Simulation summary

crystal & symmetry & case & theory & remark & result & measured \\
\hline
CaCdO₆Zn₄ & Cm & - & SevenNet-l3i5 (machine-learned potential) & without LO-TO splitting & top optical phonon 544 cm⁻¹ & - \\
GaIn & R-3m & - & DFT (PBEsol) & - & volume 21.9 Å³ per atom & - \\
Sn2Si3 & Cm & +2% biaxial strain in the (001) plane & SevenNet-0 (machine-learned potential) & - & volume 26.3 Å³ per atom & - \\
L10 AuCu & - & - & SCAN & - & density of states within about 0.2 eV of the Fermi level 0.293 states/eV per atom; mean Fermi velocity 11.08 10⁵ m/s & - \\
FePt2Ni & P3m1 & - & PET-OMat-S (machine-learned potential) & - & volume 13.8 Å³ per atom & - \\
Pb₇S₆Se & C2/m & [001] axis strained uniaxially by +1% & DFT (PBE) & - & hole mass (harmonic mean over directions) 0.148 m_e; energy relative to the unstrained cell 0.422 meV/atom; uniaxial stress, positive in tension 0.528 GPa & - \\
1T-hafnium diselenide & - & +1% (0001) biaxial strain, out-of-plane dimension fixed & PBE+D3(BJ) & - & hole mass (harmonic mean over directions) 0.398 m_e; energy relative to the unstrained cell 1.619 meV/atom; mean in-plane stress, positive in tension 1.393 GPa & - \\
scandium niobate (ScNbO₄) & P-4m2 & 20 GPa & BLYP & - & volume 10.1 Å³ per atom & - \\
Cr₅Fe₃O₁₄ & P31m & - & PBE+U & - & net moment 0.91 μB per atom & - \\
CdHgTe₂ & R3m & - & DFT (r2SCAN) & doubtful: the gap is so narrow that the bands may be crossed or inverted & calculated smallest direct gap 0.135 eV & - \\
PdPtSi & F-43m & [001] axis strained uniaxially by -3% & PET-MAD-S 1.6 (machine-learned potential) & - & energy relative to the unstrained cell 7.847 meV/atom; uniaxial stress, positive in tension -6.089 GPa & - \\
Ti2WMoC4 & C2/m & - & PET-MAD-S 1.6 (machine-learned potential) & - & bulk modulus 261 GPa & - \\
BeHfP₂ & R3m & 1 GPa & DFT (PBE) & - & mean electron mass 0.72 electron masses & - \\
C₃NbW₂ & P6₃/mmc & - & PET-OMat-S (machine-learned potential) & - & shear modulus (Hill average) 72.53 GPa; Young's modulus (Hill average) 198.9 GPa; Poisson's ratio (Hill average) 0.371 & - \\
GeHfN₄Si & I2₁2₁2₁ & - & DFT (PBEsol) & doubtful & energy of formation -0.97 eV per atom & - \\
half-Heusler CuMgSb & - & ε_biax = +0.75% in the (001) plane & AM05 & without LO-TO splitting & top optical phonon 222 cm⁻¹ & - \\
AgMn₆Na₂O₁₂ & P-3 & - & PBE+U & - & lattice constant a 9.389 Å; lattice constant c 2.948 Å & - \\
wurtzite AlAs & P63mc & +2% biaxial strain in the (0001) plane & PBE+D3(BJ) & - & lowest optical phonon at the zone centre (negative if imaginary) 68.13 cm⁻¹ & - \\
Na2CoV3O10 & Pm & - & PBE+U & - & energy of formation -2.14 eV per atom & - \\
NbO₆SbSr₂ & Pmm2 & - & MACE-MPA-0 (machine-learned potential) & - & volume 17.8 Å³ per atom & - \\
CuPt-ordered AsGa₂P & R3m & - & DFT (PBEsol) & - & lowest optical phonon at the zone centre (negative if imaginary) 67.39 cm⁻¹ & - \\
hafnium titanate (HfTiO₄) & C2/m & ε_biax = +2.4% in the (001) plane & DFT (PBEsol) & - & lattice constant a 11.01 Å; lattice constant b 3.971 Å; lattice constant c 7.644 Å; density 6.243 g/cm³; mean distance to the nearest neighbour 1.965 Å; shortest distance from Hf to its first shell of neighbours 2.035 Å & unstrained HfTiO4 (Pbcn): density 7.21 g/cm³ \\
O₃PbTa & Pm-3m & 20 GPa & DFT (LDA) & - & volume 11.9 Å³ per atom & - \\
HoB2 & P6/mmm & +2% biaxial strain in the (0001) plane & WC & - & net moment 1.27 μB per atom & unstrained HoB2 (P6/mmm): saturation moment per atom 3.003 μB (single crystal, 2 K, SQUID magnetization at 5 T along the easy axis) \\